DFT results

1. PdNa2C2 (space group P-3m1): LDA (remark: without LO-TO splitting) highest optical phonon frequency at Γ 1895 1/cm [experiment: highest zone-centre phonon = 1862 cm⁻¹ (powder, Raman)]
2. Ge3C (space group P21/m): PBE (remark: without LO-TO splitting) highest optical phonon frequency at Γ 659 1/cm
3. SnSi4C5 (space group P3m1): PET-OMat-S (machine-learned potential) (remark: without LO-TO splitting) highest optical phonon frequency at Γ 913 1/cm
4. Pb3SSeTe (space group Cm): PET-OMAD-S (machine-learned potential) (remark: without LO-TO splitting) highest optical phonon frequency at Γ 167 1/cm
5. CoCu3 (space group P4/mmm): PET-OMat-S (machine-learned potential) (remark: without LO-TO splitting) highest optical phonon frequency at Γ 265 1/cm
6. MoSe2, sheet: PBE (remark: without LO-TO splitting) highest optical phonon frequency at Γ 343 1/cm
7. Li5SbO5 (space group C2/m), -3% uniaxial strain along [001]: PBEsol (remark: without LO-TO splitting) highest optical phonon frequency at Γ 708 1/cm
8. rock-salt HfC, uniaxially strained by -1% along [001]: PBE (remark: without LO-TO splitting) highest optical phonon frequency at Γ 464 1/cm
9. InFe2Tm (space group Fm-3m): PBEsol (remark: without LO-TO splitting) highest optical phonon frequency at Γ 190 1/cm
10. Zr2SrBaO6 (space group Fm-3m): MACE-MPA-0 (machine-learned potential) (remark: without LO-TO splitting) highest optical phonon frequency at Γ 780 1/cm
11. CoNiB2 (space group Pmn21): SevenNet-l3i5 (machine-learned potential) (remark: without LO-TO splitting) highest optical phonon frequency at Γ 687 1/cm
12. CrMoS4 (space group P-6m2), -1.2% isotropic strain within the (0001) plane: SevenNet-0+D3(BJ) (machine-learned potential) (remark: without LO-TO splitting) highest optical phonon frequency at Γ 429 1/cm
13. InMn2BiO6 (space group R3): CHGNet 0.3.0 (machine-learned potential) (remark: without LO-TO splitting) highest optical phonon frequency at Γ 446 1/cm
14. NbTiHfN3 (space group P3m1): optB88-vdW (remark: without LO-TO splitting) highest optical phonon frequency at Γ 550 1/cm
15. YSc2N3 (space group P-3m1), -0.8% uniaxial strain along [1-100]: PBE (remark: without LO-TO splitting) highest optical phonon frequency at Γ 602 1/cm
16. AlSc2N3 (space group I-4m2): vdW-DF-cx (remark: without LO-TO splitting) highest optical phonon frequency at Γ 699 1/cm
17. WP (space group P-6m2): PW91 (remark: without LO-TO splitting) highest optical phonon frequency at Γ 390 1/cm
18. ε-InSe: PBE+D3(BJ) (remark: without LO-TO splitting) highest optical phonon frequency at Γ 223 1/cm [experiment: highest zone-centre phonon = 226 cm⁻¹ (Raman scattering)]
19. diamond (C), -1% isotropic strain within the (001) plane: PBE+D3(BJ) (remark: without LO-TO splitting) highest optical phonon frequency at Γ 1332 1/cm [experiment: unstrained C (diamond, Fd-3m): highest zone-centre phonon = 1333 cm⁻¹ (single crystal, confocal micro-Raman)]
20. SnGeTe2 (space group Cm): MACE-MPA-0 (machine-learned potential) (remark: without LO-TO splitting) highest optical phonon frequency at Γ 152 1/cm
21. Cu2RbKF6 (space group Fm-3m): PET-OMat-S (machine-learned potential) (remark: without LO-TO splitting) highest optical phonon frequency at Γ 367 1/cm
22. MoWS2Se2 (space group P-6m2), +3.6% isotropic strain within the (0001) plane: rev-vdW-DF2 (remark: without LO-TO splitting) highest optical phonon frequency at Γ 428 1/cm
23. ZnCd2SeTe2 (space group P3m1), +1.5% isotropic strain within the (0001) plane: Stillinger-Weber (force field) (remark: without LO-TO splitting) highest optical phonon frequency at Γ 265 1/cm
24. Ga3InN2Sb2 (space group R3m): PET-MAD-S 1.6 (machine-learned potential) (remark: without LO-TO splitting) highest optical phonon frequency at Γ 608 1/cm